DFT results

[DFT (PBEsol)] Rb₄GeS₄ (P4̄3m), biaxial ε_∥ = -3%, (001) plane: density = 3.331 g/cm³, mean distance to the nearest neighbour = 2.679 Å, shortest distance from Ge to its first shell of neighbours = 2.238 Å, longest distance from Ge to its first shell of neighbours = 2.238 Å, strain normal to the (001) plane = 1.753 %
[r2SCAN meta-GGA] Pt (Fm-3m): density = 21.18 g/cm³, mean distance to the nearest neighbour = 2.786 Å, lattice constant a = 3.940 Å, mean distance from the Pt site to its 12 nearest neighbours = 2.786 Å [experiment: density = 21.5 g/cm³ (fc cubic, 293 K), a = 3.924 Å (fcc)]
[DFT (PBE)] Al₈MnLa₂ (P4/mmm): density = 4.063 g/cm³, mean distance to the nearest neighbour = 2.857 Å, lattice constant a = 4.391 Å, lattice constant c = 11.63 Å, mean distance from the Mn site to its 8 nearest neighbours = 2.560 Å
[r2SCAN+D3(BJ)] Bi2O3 (Fd-3m): density = 8.848 g/cm³, mean distance to the nearest neighbour = 2.117 Å, mean distance from the Bi site to its 3 nearest neighbours = 2.117 Å [experiment: Bi2O3 (bismite, P21/c): density = 9 g/cm³]